AlGa2N4Y (Pm) by revPBE -> computed band gap 1.8 eV
Al3AsGa2Sb4 (Cm) by r2SCAN meta-GGA -> mean distance from Ga to its 4 nearest neighbours 2.624 Å, mean distance from Al to its 4 nearest neighbours 2.633 Å
GeNiRuSi (P21), (001) surface, 4.8 Å film by DFT (PBE) -> surface energy 1.5 J/m²
CSi2Ti6 (P-62m) by DFT-LDA -> density of states within about 0.4 eV of the Fermi level 0.567 states/eV per atom
zinc-blende InSb (F-43m), lead substituting for indium, 1 in 16 by PET-OMat-S (machine-learned potential) -> substitution energy 0.7 eV
CoNiSi2 (P21), (100) surface, 13.4 Å film by DFT (PBE) -> work function 4.9 eV
In2Ga (I4/mmm), (001) surface, 6.3 Å film by DFT (PBE) (remark: doubtful: it includes the strain energy of another functional's geometry) -> surface energy 0.3 J/m²
Hg2S2SeZn (P3m1), (11-20) surface, 6.2 Å film by DFT (PBE) -> electron affinity 4.5 eV
Hf2Si8TaZr (C222) by SevenNet-l3i5 (machine-learned potential) -> shear modulus (Hill average) 74.30 GPa, Young's modulus (Hill average) 189.5 GPa, highest zone-centre vibration of the computed cell 371.1 cm⁻¹, energy of mixing from HfZrSi4 and HfTaSi4 in the F222 structure -7.887 meV/atom
C2N4NbTa4V (P3m1) by SCAN -> density of states within about 0.4 eV of the Fermi level 0.407 states/eV per atom
rock-salt ClK (Fm-3m) by DFT (PBEsol) -> volume 30 Å³ per atom [experimental value: volume 31.08 Å³/atom (298 K, diffraction)]
ScHO2 (Cmc21) by r2SCAN+D3(BJ) -> lattice constant a 3.249 Å, lattice constant b 12.78 Å, lattice constant c 4.033 Å
bulk Janus 3R-MoSSe, 2D sheet, 2 layers by PBE+D3(BJ) (remark: doubtful) -> electron affinity 5.1 eV
gamma-MoC (P-6m2), neutral C vacancy, 36-atom cell, Mo-rich by r2SCAN+rVV10+SOC (remark: doubtful: it includes the strain energy of another functional's geometry) -> defect formation energy 1.8 eV
CsCl-type TlI (Pm-3m), (110) surface, 14.9 Å film by DFT-LDA (remark: doubtful: it includes the strain energy of another functional's geometry) -> surface energy 0.2 J/m²
NbS2Se4TaW, neutral vacancy on the sulfur sublattice (next to 2 Ta and 1 W) in a sheet, 27-atom cell, from the pure elements by DFT (PBEsol) -> defect formation energy 3.2 eV